Calculated properties

Na6CoO4 (P42/nmc, no. 137) by PBE+U → V/N 14 A^3/atom
GaB2N2P (Cm, no. 8) by GLLB-SC → computed electronic band gap 1.8 eV
FeCo2Ni (P4/mmm, no. 123), (100) in-plane biaxial strain of +1% by DFT-PBE → magnetization M 1.6 Bohr magnetons per atom
SrCaTi2O6 (P4mm), +3.6% biaxial strain in the (001) plane by DFT-PBEsol (remark: doubtful) → harmonic average of the effective mass of holes over crystal directions 1.205 m_0
Ba3Sn2Te7 (I4/mmm, no. 139) by DFT-PBEsol → electronic density of states near the Fermi level (within about 0.4 eV) 0.354 states/eV per atom
PbCdSeTe (R3m, no. 160) by PET-OMat-S (machine-learned potential) → ΔEf -0.4 eV per atom
MnCoSb4 (P2/m, no. 10) by DFT-PBEsol → magnetization M 0.3 Bohr magnetons per atom
Sr2CuTl2O6 (Cmce), -0.8% uniaxial strain along [010] by MACE-MPA-0 (machine-learned potential) → V/N 15 A^3/atom
Hf2TiC3 (P-3m1, no. 164) by DFT-PBE → product of resistivity and electron mean free path in the ab plane 26.67 10⁻¹⁶ Ω m², ρλ along the c-axis 23.98 10⁻¹⁶ Ω m², polycrystalline Poisson's ratio ν (Hill average) 0.203, isotropic aggregate VP 6.784 km s⁻¹, polycrystalline shear wave velocity 4.141 km s⁻¹, ΘD (elastic) 598.3 K
hcp Ni by ADP (force field) → compression modulus 158 GPa [measured: Ni (fcc, Fm-3m): bulk modulus = 177.3 GPa]
CuAu-I GaAlAs2 by MACE-MPA-0 (machine-learned potential) → relative energy vs. the Cm polymorph -1.09 meV per atom
TaNb3C3 (R3m) by DFT-PBE → V/N 13 A^3/atom
MnAl (Pm-3m, no. 221) by DFT (LDA) → electronic density of states near the Fermi level (within about 0.2 eV) 1.060 states/eV per atom, mean Fermi speed 2.732 10⁵ m/s, spin polarization around the Fermi energy -81.51 %, maximum site-projected spin moment 1.690 Bohr magnetons [measured: MnAl (τ, P4/mmm): ordered moment = 1.94 μB (for Mn)]
NbCrC (P3m1, no. 156) by DFT-PBE → computed electronic band gap 0.0 eV
SiGe (R-3m, no. 166) by DFT-PBEsol (remark: without LO-TO splitting) → highest phonon wavenumber at q = 0 (without LO–TO splitting) 468 cm^-1 [measured: Si0.5Ge0.5 (diamond-type random alloy, Fd-3m): highest zone-centre phonon = 490 cm⁻¹ (film, 300 K, Raman scattering)]
4H-ZnS (P63mc), started as P63mc (form 2) by WC (remark: doubtful: the k-mesh, or the interpolation on it, may be too coarse) → relative energy E_rel vs. the P63mc (form 1) polymorph 0.24 meV per atom